formula	symmetry	method	mean atomic volume [Å³ per atom]	lab value
U2Co3Ge	P6_3/mmc	DFT (PBEsol)	14.0	-
Ti4Co2Al5	P2/m	MACE-MPA-0 (machine-learned potential)	15.1	-
BiS2	C2/m	rev-vdW-DF2	23.9	-
Sr2PdCuAs2	Amm2	DFT (r2SCAN)	23.1	-
YCu2Si2	Fmmm	DFT (r2SCAN)	15.6	-
pyrite-type ZnO2	-	DFT (PBEsol)	9.7	-
Ir12Co2Ru	I4/m	DFT (PBEsol)	13.6	-
MgFe4Sn6	I-42m	DFT (r2SCAN)	20.1	-
Ga4BNP4	Cm	r2SCAN+D3(BJ)-ATM	16.3	-
Ba2Cu2HfS5	C2/m	PET-MAD-S 1.6 (machine-learned potential)	22.2	-
V3PtN	C2/m	DFT (r2SCAN)	11.9	-
Hf2N	Pnnm	DFT (PBEsol)	15.0	-
La6GeSe5	C2/m	DFT (PBEsol)	27.7	-
Np2Se5	P4_2/nmc	DFT (PBEsol)	21.5	volume 22.57 Å³/atom (100 K, diffraction)
BiBO3	P2_1/c	hybrid DFT (HSE06)	13.4	volume 13.07 Å³/atom (diffraction)
Ti4P5	I4/m	rVV10	17.0	-
MoRh6Ge	P4/mmm	DFT (PBEsol)	13.8	-
ZrTi2Sn2Se10	C2/m	rev-vdW-DF2	24.4	-
Fe3CoB2	Fmm2	DFT (r2SCAN)	9.0	-
In2AlNAs2	P3m1	r2SCAN+D3(BJ)-ATM	21.8	-
AlIn4GaP4As2	Cm	DFT (r2SCAN)	24.7	-
TiAuAl	F-43m	PET-OMAD-S (machine-learned potential)	18.4	-
Sc2Te3	Immm	DFT (r2SCAN)	30.7	Sc2Te3 (Fddd): volume 29.41 Å³/atom (298 K, diffraction)
Sr3Au6Zn3Al2Ga	F222	DFT (PBEsol)	21.0	-
Cs2LuAgF6	Fm-3m	DFT (PBEsol)	18.9	-
CsSmS2	R-3m	DFT (r2SCAN)	30.9	-
SrCa5O6	C2/m	DFT (PBEsol)	14.1	-
Sr5CaAs4P2	Amm2	hybrid DFT (HSE06)	29.2	-
Ir12SnGe3	P-42m	DFT (r2SCAN)	14.7	-
InAl3Sb2As2	P1	hybrid DFT (HSE06)	27.3	-
Ba3CaZn2N2Sb2	Pm	DFT (r2SCAN)	27.3	-
K2IrO4	C2/m	DFT (PBEsol)	14.5	-